{"formula": "HgZn4Te5", "sg": "I-4", "xc": "Stillinger-Weber (force field)", "V/N [A^3/atom]": 29.4}
{"formula": "ordered Sn0.4375Ge0.375Si0.1875", "sg": "Pm", "xc": "SevenNet-l3i5 (machine-learned potential)", "V/N [A^3/atom]": 27.6}
{"formula": "Au1 In1 Pt2", "sg": "P4/mmm", "xc": "DFT (PBEsol)", "V/N [A^3/atom]": 16.4}
{"formula": "Cr2 Ir1", "sg": "Fd-3m", "xc": "optPBE-vdW", "V/N [A^3/atom]": 12.5}
{"formula": "Bi3 La3 Lu2 Sb3 Y1", "sg": "Cm", "xc": "DFT (PBEsol)", "V/N [A^3/atom]": 31.3}
{"formula": "ordered AgIn0.5Ga0.5Te2", "sg": "I-42m", "xc": "r2SCAN meta-GGA", "V/N [A^3/atom]": 32.3}
{"formula": "ordered AlP0.75As0.25", "sg": "P-4m2", "case": "under biaxial strain of +1% in the (001) plane", "xc": "DFT (PBEsol)", "V/N [A^3/atom]": 21.2}
{"formula": "Fe2 Os1 P8 Ru1", "sg": "C2/m", "xc": "SevenNet-0+D3(BJ) (machine-learned potential)", "V/N [A^3/atom]": 13.3}
{"formula": "Ga1 Sb1 Sr1", "sg": "P3m1", "xc": "DFT (PBEsol)", "V/N [A^3/atom]": 28.5}
{"formula": "IrSn2", "sg": "Fm-3m", "xc": "r2SCAN meta-GGA", "V/N [A^3/atom]": 21.5, "experiment": "volume = 21.22 Å³/atom (diffraction)"}
{"formula": "In3BN3P", "sg": "P3m1", "case": "+1% biaxial strain in the (11-20) plane", "xc": "r2SCAN+SOC", "V/N [A^3/atom]": 15.0}
{"formula": "F4 In1 K1 Rb2", "sg": "Pm", "xc": "r2SCAN meta-GGA", "V/N [A^3/atom]": 21.5}
{"formula": "thortveitite-type indium germanate", "sg": "C2/m", "case": "under biaxial strain of +1.5% in the (001) plane", "xc": "DFT (PBEsol)", "V/N [A^3/atom]": 13.2, "experiment": "unstrained In2Ge2O7 (C2/m): volume = 12.73 Å³/atom (300 K, diffraction)"}
{"formula": "Ge1 P1 Ru2 Sr1", "sg": "I4mm", "xc": "r2SCAN+SOC", "V/N [A^3/atom]": 18.5}
{"formula": "As2 La1 Ni2", "sg": "I4/mmm", "xc": "HSE06 hybrid DFT", "V/N [A^3/atom]": 16.9}
{"formula": "Sc2RuAg2", "sg": "I4/mmm", "xc": "HSE06 hybrid DFT", "V/N [A^3/atom]": 17.9}
{"formula": "TlAlPAs", "sg": "P-4m2", "xc": "r2SCAN meta-GGA", "V/N [A^3/atom]": 25.0}
{"formula": "Cu2 Hf1 S1 Te2", "sg": "C2/m", "xc": "PET-OMat-S (machine-learned potential)", "V/N [A^3/atom]": 23.4}
{"formula": "Ca1 In1 Zn3", "sg": "I4mm", "xc": "DFT (PBEsol)", "V/N [A^3/atom]": 20.1}
{"formula": "As1 In6 P5", "sg": "P-4m2", "xc": "GFN1-xTB (tight binding)", "V/N [A^3/atom]": 26.8}
{"formula": "Ag1 Cu5 Pt4", "sg": "Pmmm", "xc": "HISS", "V/N [A^3/atom]": 13.8}
{"formula": "Cl6 Cs1 Na2 Rh1", "sg": "R-3", "case": "at p = 6 GPa", "xc": "HSE06 hybrid DFT", "V/N [A^3/atom]": 23.6}
{"formula": "TiSi4C5", "sg": "I-4", "xc": "GFN1-xTB (tight binding)", "V/N [A^3/atom]": 11.3}
{"formula": "In7N2P4As", "sg": "R3m", "case": "-1.5% uniaxial strain along [11-20]", "xc": "r2SCAN+D4", "V/N [A^3/atom]": 22.7}